Computed values

| Formula | Symmetry | System | Method | Average volume per atom [Å³ per atom] | measured |
|---|---|---|---|---|---|
| Cu2MgGeTe4 | I-4 | - | GGA-PBEsol | 27.9 | - |
| Pd3Cu2AuIn6 | R-3 | - | LDA | 19.4 | - |
| AuNO2F6 | P2/m | external pressure of 2 GPa | rVV10 | 12.2 | - |
| Ba2PbF6 | Immm | - | r2SCAN+rVV10 | 18.6 | - |
| ordered Mg0.125Hg0.25Zn0.625Te | P3m1 | - | r²SCAN | 30.9 | - |
| In2S | P-3m1 | - | GGA-PBEsol | 24.2 | - |
| In3AlN3Sb | P3m1 | - | PET-OMat-S (machine-learned potential) | 18.9 | - |
| Au5In | P-6m2 | - | HSE | 18.4 | - |
| ordered Pb2SnSTe1.5Se0.5 | C2 | - | AM05 | 29.5 | - |
| RuRh3 | Cmmm | - | r²SCAN | 13.7 | - |
| ordered AgBr1.5Cl0.5 | Pm | - | rev-vdW-DF2 | 26.9 | - |
| RuPdNi2Si8 | P4/mmm | - | HSE | 14.0 | - |
| AlBP2 | P3m1 | uniaxial [1-100] strain of +0.5% | PET-OMAD-S (machine-learned potential) | 15.8 | - |
| cubic ReO3 | - | - | MACE-MPA-0 (machine-learned potential) | 13.6 | volume 13.02 Å³/atom (diffraction) |
| CaLaRu2Sn2 | P4mm | +3% biaxial strain in the (001) plane | rev-vdW-DF2 | 25.9 | - |
| Ca3Ag2Zn2P4 | P-3m1 | - | HSE | 20.5 | - |